Calculations on Cs3Au2I in Immm (-3% uniaxial strain along [001], other dimensions held) with r²SCAN (remark: without LO-TO splitting) yield a top zone-centre optical mode of 83 cm-1.
Calculations on Mg2Cd5STe6 in R3m (+1.2% biaxial strain in the (0001) plane) with r2SCAN+SOC yield a calculated bandgap of 0.69 eV.
Calculations on silver gallium selenide in Pmn2_1 (in the InGaSe2 lattice) with GGA-PBEsol yield a density of states N(E) averaged over approximately E_F ± 0.4 eV of 0.389 states/eV per atom.
Calculations on BaZnOS in P63mc with r²SCAN yield a volume of 21.5 Å3/atom. In the lab, BaZnOS (Cmcm) shows a volume of 19.47 Å³/atom (240 K, diffraction).
Calculations on WC-type niobium nitride in P-6m2 with rev-vdW-DF2 yield a density of states N(E) averaged over approximately E_F ± 0.4 eV of 0.156 states/eV per atom.
Calculations on NaBrF2 in P6_3/mmc (external pressure of 4 GPa) with GGA-PBEsol (remark: without LO-TO splitting) yield a top zone-centre optical mode of 551 cm-1.
Calculations on Cs2H2FBr3 in Fmm2 (in the Cs2H2FCl3 lattice) with HSE yield a calculated E_g (direct) of 5.291 eV.
With SevenNet-l3i5 (machine-learned potential), we obtain for Ba2Mg4P2SbAs in I4mm a frequency of the lowest Γ-point optical mode (negative values denote imaginary frequencies) of 55.50 cm-1.